{"compound": "CuBe2GaS4", "space_group": "I-42m, no. 121", "method": "r2SCAN+rVV10", "ρ_calc [g cm⁻³]": 3.56, "formation energy with respect to competing phases [meV/atom]": 26, "cohesive energy [eV atom⁻¹]": 4.35}
{"compound": "Hf2Ti2N3", "space_group": "C2/m", "system": "dilute Cu solute", "method": "DFT-r2SCAN", "E_sol(Cu) [eV]": 2.42, "solution enthalpy ΔH_sol of Cu at the solid solubility limit [eV]": 2.50, "volume change per Cu solute atom [Å3]": 1.3, "ΔH_sol(saturation) − ΔH_sol(elemental reference) [eV]": 0.09}
{"compound": "Al5C3N", "space_group": "P63mc, no. 186", "method": "r2SCANh", "computed band-gap energy [eV]": 1.7, "experiment": "Al5C3N (alloy, P63/mmc): band gap 2.2 eV"}
{"compound": "Ba6Al2O8(O2)", "space_group": "I4/m, no. 87", "system": "(100) facet", "method": "r2SCAN+rVV10", "surface energy [J m-2]": 0.8}
{"compound": "Fe8Co2Si (112) surface", "space_group": "C2/m, no. 12", "method": "the study of adsorption in BEEF-vdW (on RPBE's structures)", "Bayesian error estimate σ for the adsorption energy of hydrogen (BEEF-vdW) [eV]": 0.07, "Bayesian error estimate σ for the adsorption energy of chlorine (BEEF-vdW) [eV]": 0.14, "σ_BEEF-vdW(ΔE_ads(H) − ΔE_ads(Cl)) [eV]": 0.16}
{"compound": "antifluorite dimagnesium germanide", "method": "r2SCAN+rVV10", "ρ_calc [g cm⁻³]": 3.16, "formation energy with respect to competing phases [meV/atom]": -95, "cohesive energy [eV atom⁻¹]": 2.92, "experiment": "density 3.08 g/cm³ (antifluorite)"}
{"compound": "La2Rh2In", "space_group": "P4/mbm, no. 127", "method": "r2SCAN+rVV10", "formation energy [eV atom⁻¹]": -0.8}
{"compound": "MgHg4Te5", "space_group": "I-4m2, no. 119", "method": "r2SCAN+rVV10", "elongation of the equilibrium morphology": 1, "equilibrium morphology flatness": 1.299, "fractional area of the dominant set of symmetry-equivalent faces on the Wulff polyhedron [%]": 43, "weighted surface energy γ̄ (Wulff shape) [J m-2]": 0.29, "E_form (5 nm NP) [eV atom⁻¹]": -0.246, "sphericity of the Wulff shape": 0.90}
{"compound": "C3O6N8", "space_group": "P21212, no. 18", "method": "evGW0", "computed band-gap energy [eV]": 6.2}
{"compound": "half-Heusler TiRhSb", "system": "spin-restricted", "method": "r2SCAN+rVV10", "volume [Å³ per atom]": 19}
{"compound": "K2Se2O7", "space_group": "C2/c", "system": "(001) surface", "method": "r2SCAN+rVV10", "surface energy [J m-2]": 0.3}
{"compound": "TiGa4C4", "space_group": "P-3m1, no. 164", "method": "DFT-PBEsol", "volume [Å³ per atom]": 12}
{"compound": "La4YTe7 (001) surface", "space_group": "Cm, no. 8", "method": "r2SCAN+rVV10", "surface energy [J m-2]": 0.6}
{"compound": "HfTi7N8", "space_group": "Fm-3m, no. 225", "method": "DFT-r2SCAN", "volume [Å³ per atom]": 10}
{"compound": "Ca2Ta8O11", "space_group": "I4/mmm, no. 139", "method": "DFT-r2SCAN", "ρ_calc [g cm⁻³]": 10.45, "formation energy with respect to competing phases [meV/atom]": 150, "cohesive energy [eV atom⁻¹]": 7.17, "density of states at the Fermi energy [per eV per atom]": 0.29}
{"compound": "TeSe4", "space_group": "Cc, no. 9", "method": "DFT-HSE06", "computed band-gap energy [eV]": 1.3, "experiment": "Te0.2Se0.8 (alloy, P3121): band gap 1.53 eV (film, transmittance and reflectance)"}
{"compound": "La2ZnO4", "space_group": "Cmce", "method": "DD-r2SCANH with spin-orbit coupling", "computed band-gap energy [eV]": 4.0}
{"compound": "Li16Mn7SiTe8O48", "space_group": "R3", "method": "r2SCAN+U", "ρ_calc [g cm⁻³]": 5.15, "formation energy with respect to competing phases [meV/atom]": 80}
{"compound": "LiBiSi2O6", "space_group": "C2/c, no. 15", "method": "DFT-r2SCAN", "ρ_calc [g cm⁻³]": 5.25, "formation energy with respect to competing phases [meV/atom]": 27, "cohesive energy [eV atom⁻¹]": 5.51}
{"compound": "V7Ge", "space_group": "Im-3m, no. 229", "method": "DFT-r2SCAN", "total magnetic moment per atom [μB/atom]": 0.0}
{"compound": "Na2MgSnTe4", "space_group": "I-42m, no. 121", "method": "r2SCAN+rVV10", "formation energy [eV atom⁻¹]": -0.8}
{"compound": "bismuth tellurium chloride (BiTeCl)", "space_group": "P63mc, no. 186", "method": "QSGW", "minimum direct band gap (QSGW) [eV]": 2.19, "experiment": "band gap 0.7 eV (polar hexagonal layered, optical spectroscopy)"}
{"compound": "C49 TiSi2", "space_group": "Cmcm", "method": "DFT (LDA)", "computed band-gap energy [eV]": 0.0, "experiment": "band gap 0 eV (C49, metallic, no gap)"}
{"compound": "PtGeS", "space_group": "Pca21", "system": "start: r²SCAN", "method": "GW (G₀W₀@r2SCAN)", "computed band-gap energy [eV]": 1.4}